[MACE-MPA-0 (machine-learned potential)] CdMg5O6 (P4/mmm): mean atomic volume = 11 A^3/atom
[DFT (r2SCAN)] BaCaN12 (Pm): mean atomic volume = 15 A^3/atom
[WC] NaCl-type magnesium telluride: mean atomic volume = 26 A^3/atom [experimental value: MgTe (P63mc): volume = 33.00 Å³/atom (diffraction)]
[hybrid DFT (HSE06)] tungsten diphosphide (Cmc2_1), -2% biaxial strain in the (100) plane: mean atomic volume = 14 A^3/atom [experimental value: unstrained WP2 (Cmc21): volume = 14.64 Å³/atom (diffraction)]
[PET-MAD-S 1.6 (machine-learned potential)] ordered Hf0.5Ti0.5NbGe (I4mm): mean atomic volume = 18 A^3/atom
[DFT (PBEsol)] AlPd2Zr2Sb (I-42d): mean atomic volume = 20 A^3/atom
[PET-OMat-S (machine-learned potential)] Al9CuRh2 (P-3m1): mean atomic volume = 15 A^3/atom
[DFT (PBEsol)] TlHg2CuTe4 (Cm): mean atomic volume = 32 A^3/atom
[hybrid DFT (HSE06)] ordered In0.25Ga0.75P0.75Sb0.25 (P3m1): mean atomic volume = 24 A^3/atom
[WC] NaCs2AsBr6 (Fm-3m): mean atomic volume = 33 A^3/atom
[MACE-MPA-0 (machine-learned potential)] AuRbSeS2 (C2/c) (remark: doubtful: it relaxed to a cell whose proportions differ from the given one's by over 8%): mean atomic volume = 31 A^3/atom
[AM05] VTiCN (R3m), at 7.5 GPa: mean atomic volume = 9 A^3/atom
[DFT (LDA)] In4CsI5 (I4/m): mean atomic volume = 41 A^3/atom
[DFT (PBEsol)] PtCo2Ti (Cmmm): mean atomic volume = 12 A^3/atom
[HISS] Zn2SnCdTe4 (C2/m), +3% biaxial strain in the (010) plane (remark: doubtful: this method may have relaxed the cell to another structure than the given one): mean atomic volume = 27 A^3/atom
[DFT (r2SCAN)] Au2PtCa (P4/mmm): mean atomic volume = 18 A^3/atom
[DFT (PBEsol)] AlCdAuTe3 (Cm): mean atomic volume = 31 A^3/atom
[PET-OMAD-S (machine-learned potential)] pyrite-type magnesium ditelluride (Pa-3): mean atomic volume = 29 A^3/atom [experimental value: volume = 28.89 Å³/atom (diffraction)]
[DFT (r2SCAN)] Rh6LuY2Ca3 (Cmmm): mean atomic volume = 20 A^3/atom
[mBEEF] dimanganese boride (I4/mcm): mean atomic volume = 8 A^3/atom [experimental value: volume = 9.29 Å³/atom (diffraction)]
[SCAN] Al2AuAgO4 (P-6m2), at 10 GPa: mean atomic volume = 10 A^3/atom
[vdW-DF3-opt1] ordered SrTe0.25S0.75 (Pm-3m): mean atomic volume = 29 A^3/atom
[DFT (PBEsol)] TaAu3Al2 (P4/mmm): mean atomic volume = 16 A^3/atom
[MS-B86bl] RuCuGa2 (Fm-3m): mean atomic volume = 13 A^3/atom
[r2SCAN+SOC] BaSrCdF6 (Imm2): mean atomic volume = 16 A^3/atom
[r2SCAN+SOC] GaZn2Ca3 (P4/mmm), +1% biaxial strain in the (100) plane: mean atomic volume = 25 A^3/atom
[SevenNet-0 (machine-learned potential)] AlGaMgSe2Te2 (P1): mean atomic volume = 29 A^3/atom
[DFT (PBEsol)] MoNbVP3 (R3), -1.6% biaxial strain in the (0001) plane: mean atomic volume = 14 A^3/atom
[r2SCAN-L] AlBNP (P3m1): mean atomic volume = 11 A^3/atom
[DFT (PBEsol)] Sc2InN (P63/mmc): mean atomic volume = 17 A^3/atom
[DFT (LDA)] CuScSrTe3 (Cmcm): mean atomic volume = 26 A^3/atom
[GFN1-xTB (tight binding)] luzonite-type InGa3P4 (P-43m): mean atomic volume = 23 A^3/atom